Calculated properties

With vdW-DF, we obtain for ordered Hf$_{0.5}$Zr$_{0.25}$Ti$_{0.25}$S$_{2}$ (Pm, #6) a formation energy from the elements of -1.76 eV per atom.
With HSE, we obtain for CsRhS$_{2}$ (Immm, #71) a formation energy from the elements of -0.75 eV per atom.
With RPA@r²SCAN, we obtain for AuAlTe$_{2}$ (R$\bar{3}$m, #166) a formation energy from the elements of -0.30 eV per atom.
Calculations on ordered In$_{0.6}$Ga$_{0.2}$Al$_{0.2}$Sb (Imm2, #44) with r²SCAN yield a formation energy from the elements of -0.23 eV per atom.
Calculations on Ti3Te2Se (R32) with GGA-PBEsol yield a formation energy from the elements of -0.85 eV per atom.
Calculations on Ta2GeC (R3m) with HSE yield a formation energy from the elements of -0.57 eV per atom.
Calculations on Bi$_{2}$Te$_{2}$Se (Immm, #71) with MACE-MPA-0 (machine-learned potential) yield a formation energy from the elements of -0.25 eV per atom. Measurements on Bi2Te2Se (R-3m) find a formation enthalpy of -102 kJ/mol (at 298 K, by electromotive force measurements).
With r²SCAN, we obtain for RbNaZnSe$_{2}$ (I$\bar{4}$m2, #119) a formation energy from the elements of -1.09 eV per atom.